DFT results

HSE06 gives Li2GeO3 (Cmc21) a calculated least direct gap of 5.75 eV. Experimentally, it has an optical gap of 6.0 eV.